RbMg4P3 in R-3m by HSE06 → calculated band gap 1.91 eV
Mg2ZnHgSSe3 in Pm, under 1 GPa pressure by PBEsol → average electron effective mass 0.10 m_0
Zr3InN in Pm-3m, -1% uniaxial strain along [001] by AM05 (remark: doubtful) → ΔE vs. the undeformed cell -0.233 meV/atom
wolframite-type gallium tantalate by r²SCAN → average electron effective mass 0.92 m_0
Rb2K2AgAuP2 in Pm, biaxially strained by +1.5% in the (010) plane by MS2 → calculated band gap 1.24 eV
GeAsSe in Pnna by revTPSS (remark: doubtful: it includes the strain energy of another functional's geometry) → E_form -0.19 eV/atom
Mg7S5SeTe in R3m by PET-OMat-S (machine-learned potential) → shear modulus (VRH average) 16.30 GPa, Young's modulus (Voigt–Reuss–Hill average) 43.96 GPa, C11 72.26 GPa, C12 38.87 GPa, C13 35.53 GPa, C33 71.93 GPa
rock-salt yttrium nitride, uniaxial strain ∥ [001]: +2% by PBEsol → ΔE vs. the undeformed cell 5.174 meV/atom, longitudinal stress in uniaxial tension (+) or compression (−) 5.628 GPa
C5FeSe5 in C2/c, +2% biaxial strain in (100), no Poisson relaxation by HSE06 → calculated smallest direct gap 2.437 eV, harmonic average of the effective mass of holes over crystal directions 1.116 m_0
Ni2Au3CuSn6 in P-31c, at 4 GPa by r²SCAN → average volume per atom 19.2 Å³ per atom
Ta7Ni in I4/mmm by LAK → electronic density of states near the Fermi level (within about 0.2 eV) 0.702 states/eV per atom
VRuCoGa in P4mm by HSE06 → net magnetization 0.29 μ_B/atom [experiment: VRuCoGa (alloy, Pm-3m): saturation moment per atom = 0.21 μB (5 K, VSM magnetisation isotherm up to 40 kOe)]
Hg3GeO4 in P1 by r2SCANh → calculated smallest direct gap 3.202 eV
MnRhCl6 in C2, spins up-up-down by rev-vdW-DF2 → net magnetization 0.17 μ_B/atom
SrCaCr2O8 in I-4m2 by PET-OMAD-S (machine-learned potential) → average volume per atom 14.4 Å³ per atom
L12 TiIr3 in Pm-3m by r²SCAN → average volume per atom 14.3 Å³ per atom [experiment: volume = 14.36 Å³/atom (diffraction)]
UPtGe in P-62m by HSE06 → calculated band gap 0.00 eV
Nb3Pd in Pm-3n by HISS → electronic density of states near the Fermi level (within about 0.2 eV) 0.782 states/eV per atom, shear modulus (VRH average) 91.03 GPa, Young's modulus (Voigt–Reuss–Hill average) 238.7 GPa, C11 401.5 GPa, C12 115.5 GPa, C44 66.73 GPa
calcium nickel nitride in P4/mmm, uniaxial strain ∥ [001]: -1.6% by r²SCAN → cell parameter a 3.575 Å, unit-cell edge length c 3.456 Å, calculated density 4.239 g/cm³, average nearest-neighbor distance 1.995 Å, minimum distance from Ca to its nearest neighbors 2.528 Å, distance from calcium to the furthest atom in its first coordination sphere 2.528 Å
MgMnCu4Zn2 in P4/mmm, biaxially strained by +3% in the (100) plane by r²SCAN → net magnetization 0.00 μ_B/atom
Ba6Ni5O15 in R32 by r²SCAN → net magnetization 0.08 μ_B/atom
CSe2 in P42/mnm, at 4 GPa by r²SCAN → average electron effective mass 0.63 m_0
HfWO5 in C2/m, +0.5% uniaxial strain along [001] by AM05 → harmonic average of the effective mass of holes over crystal directions 2.135 m_0, ΔE vs. the undeformed cell 0.143 meV/atom, longitudinal stress in uniaxial tension (+) or compression (−) 0.720 GPa
Ru4Cu3Ag2 in Imm2 by r²SCAN → distance from silver to the furthest atom in its first coordination sphere 2.842 Å
C10H12O8 in P-1, under 3 GPa pressure by BLYP+D3 → average electron effective mass 4.18 m_0
Cd4Zn4Se7Te in Pmm2 by SOGGA (remark: doubtful: it includes the strain energy of another functional's geometry) → E_form -0.52 eV/atom
LaMnSb2 in P4/nmm by LDA → average volume per atom 23.8 Å³ per atom
La5Nb2O12 in C2/m, +0.75% uniaxial strain along [100] by r²SCAN → average volume per atom 15.6 Å³ per atom
Hf3Ru4Al in R-3m by PBEsol → C33 340.6 GPa, C44 110.6 GPa, isotropic Poisson ratio (VRH) 0.296, polycrystalline longitudinal sound velocity 5.248 km/s, polycrystalline shear wave velocity 2.824 km/s, θD from elastic constants 374.6 K
K3SiF7 in P4/mbm by HSE06@PBE → calculated band gap 8.55 eV
ScBiO4 in Cmmm by PET-MAD-S 1.6 (machine-learned potential) → average volume per atom 12.9 Å³ per atom
La2SbSe in R-3m by HSE06 → electronic density of states near the Fermi level (within about 0.4 eV) 0.327 states/eV per atom